Computed values

## rhombohedral Hg₂BiSbO₆ [R3̄, rhombohedral]
PET-OMat-S (machine-learned potential) results
bulk modulus: 120 GPa

## CrRh2 [I4/mmm]
DFT-r2SCAN results
bulk modulus: 275 GPa

## rhombohedral W₂PtAl₃ [R3̄m, rhombohedral]
MACE-MPA-0 (machine-learned potential) results
bulk modulus: 275 GPa

## orthorhombic ZrGeO₄ [Cmmm, orthorhombic]
rigid-ion Morse (force field) results
bulk modulus: 275 GPa
experimental value: ZrGeO4 (I41/a): bulk modulus 238 GPa (high-pressure angle-dispersive powder X-ray diffraction)

## tetragonal Sc₂FeAl₄Sn₂ [I4/mmm, tetragonal]
DFT-r2SCAN results
bulk modulus: 90 GPa

## rhombohedral HfV₃C₃Si [R3m, rhombohedral]
MACE-MPA-0 (machine-learned potential) results
bulk modulus: 199 GPa

## ZnTiO3 [Pnma]
DFT-r2SCAN results
bulk modulus: 216 GPa

## monoclinic BaSb₂O₆ [C2/c, monoclinic]
SevenNet-0 (machine-learned potential) results
bulk modulus: 96 GPa